With HSE06, we obtain for a (110) film of Ba2CaTeO6 (about 12 Å thick) a theoretical smallest direct gap of 3.882 eV.

Calculations on a sheet of monoclinic Sb2AsS2 (C2/m, monoclinic) (1-layer) with LDA yield a theoretical smallest direct gap of 1.160 eV.

Calculations on the (010) facet of monoclinic Ca2AlBiO6 (P21/c, monoclinic) (d_slab = 11.1 Å) with r²SCAN yield a theoretical smallest direct gap of 0.925 eV.

With HSE06, we obtain for monoclinic Ge5Si (P21/m, monoclinic) a theoretical smallest direct gap of 1.083 eV.

Calculations on rhombohedral Sb2SSe2 (R3m, rhombohedral) with HSE03 yield a theoretical smallest direct gap of 0.697 eV. In the lab, Sb2SSe2 (alloy, Pnma) shows a band gap of 1.25 eV (nanostructure, optical absorption).

Calculations on the (010) facet of Sr2PbO4-type cadmium stannate (d_slab = 9.9 Å) with HSE06 yield a theoretical smallest direct gap of 2.131 eV.

With HSE06, we obtain for the (010) facet of monoclinic ordered In0.6Al0.4P (Cm, monoclinic) (d_slab = 8.1 Å) a theoretical smallest direct gap of 2.348 eV. In the lab, In0.6Al0.4P (alloy, P63mc) shows a band gap of 2.23 eV (nanostructure, 300 K, photoluminescence).

With HISS, we obtain for the (010) facet of orthorhombic zinc metasilicate (Pnc2, orthorhombic) (d_slab = 7.2 Å) a theoretical smallest direct gap of 5.629 eV.

With LDA, we obtain for a sheet of monoclinic SnFBr (P21/m, monoclinic) (2-layer-thick film) a theoretical smallest direct gap of 3.326 eV.

With PBEsol, we obtain for the (11-20) surface of Cd4HgSTe4 (R3m) (9.0 Å film) a theoretical smallest direct gap of 1.200 eV.

Calculations on the (100) facet of orthorhombic CuSbSe (Pmn21, orthorhombic) (d_slab = 3.8 Å) with HSE03 yield a theoretical smallest direct gap of 0.951 eV.

Calculations on a sheet of PbBi2S4 (R-3m) (1 layer) with HISS+SOC yield a theoretical smallest direct gap of 1.255 eV.